Compound & Space group & Case & Functional & V/N [Å3/atom] & experiment \\
\hline
BeMgO₂ & P3m1 & - & DFT (PBE) & 10 & - \\
PtPd₂NiGe₂ & P4̄m2 & - & LAK & 15 & - \\
In₃GaAl₂Sb₆ & Cm & (100) plane strained biaxially by -0.8% & DFT (PBEsol) & 31 & - \\
HfSnO₄ & Cmmm & - & DFT (PBEsol) & 12 & - \\
VN & P63mc & at 9 GPa & BLYP & 11 & VN (Fm-3m) at ambient pressure: volume 8.79 Å³/atom (diffraction) \\
Cd2Zn3S3Se2 & R3m & - & MACE-MPA-0 (machine-learned potential) & 24 & - \\
BaGd₂PdO₅ & P4/mbm & - & PBE+U & 15 & volume 14.25 Å³/atom (diffraction) \\
Ti₃TaSi₄ & Pmmm & [001] axis strained uniaxially by -1.2% & DFT (PBEsol) & 14 & - \\
Hf2NbO6 & P-3m1 & +1.5% biaxial strain in the (0001) plane & DFT (PBEsol) & 11 & - \\
RuCoSi & Pm & - & DFT (PBEsol) & 12 & - \\
Rb3CsCl3I & Pm-3m & +2% uniaxial strain along [110] & SevenNet-l3i5 (machine-learned potential) & 44 & - \\
InCu₇O₄ & P2/m & - & MACE-MPA-0 (machine-learned potential) & 14 & - \\